First-principles data

LaGaSe2 in Pmn2_1, #31, neutral missing Ga atom (v_Ga), 32-site supercell, all Δμ = 0 relative to the elemental phases by DFT-HSE06 (remark: doubtful: it includes the strain energy of another functional's geometry) → formation energy 1.19 eV
NaLi2CrO4 in I-42m, #121 by mTASK → largest spin moment on one atom 1.077 μB
ZrTi3NbN5 in R3m, #160, neutral Zr antisite on the Ti site (Zr_Ti) (site 1 of 3), 40-site supercell, all Δμ = 0 relative to the elemental phases by r2SCAN+D3(BJ)-ATM (remark: doubtful: it includes the strain energy of another functional's geometry) → formation energy 0.05 eV
Ti3W4 in R-3m, (0001) surface, 19.0 Å film by WC → work function 4.13 eV
RbScO2 in I-42d, Ti substituting for Sc, 1 in 8 by DD-PBE0 → calculated widest gap near the Fermi level 3.400 eV, calculated gap between filled and empty levels 3.036 eV, net spin moment of the cell 1 μB, largest spin moment on one atom 0.622 μB
Al5As3PSb in Cm, #8 by PBEsol+D3 (remark: doubtful: it includes the strain energy of another functional's geometry) → energy of mixing from Al5As4Sb and Al5P4Sb in the Imm2 structure 1.863 meV/atom
beryllium oxide (BeO) in P6_3/m, #176 by DFT-PBEsol → volume 8.1 Å³ per atom; vs experiment: BeO (P63mc): volume = 6.90 Å³/atom (diffraction)
In2PAs in Pmn21, (100) surface, 10.6 Å film by MS1 (remark: doubtful: it includes the strain energy of another functional's geometry) → surface energy 0.60 J/m²
MgMnSTe in Pmc2_1, #26 by DFT-r2SCAN → magnetic moment 1.25 μB per atom
lanthanum oxide (La2O3) in R-3c, #167, (0001)-oriented surface, 7.7 Å thick film by r2SCAN+D4 → surface energy 1.17 J/m²
MgCd3Zn2Te4S2 in Cm, #8 by DFT-r2SCAN → electron effective mass 0.14 electron masses
Ta2W5MoN8 in P1, #1 by OFR2 → density of states within about 0.4 eV of the Fermi level 0.450 states/eV per atom
cesium tribromide (CsBr3) in R-3m, #166, (11-20)-oriented surface, 12.8 Å thick film by PET-MAD-S 1.6 (machine-learned potential) → surface energy 0.09 J/m²
In4GeS3(001) in Pmmn, #59, 8.5 Å thick film by DFT (LDA) (remark: doubtful: it includes the strain energy of another functional's geometry) → surface energy 0.44 J/m²
SnWMoS6 in Cm, #8 by HISS+SOC → calculated smallest direct gap 1.193 eV, hole mass (harmonic mean over directions) 1.186 m_e
Rb5TlCl2Br4 in Cm, #8 by r2SCAN+SOC (remark: doubtful: it includes the strain energy of another functional's geometry) → energy of mixing from Tl3ClBr2 and Rb3ClBr2 in the P-3m1 structure 1.634 meV/atom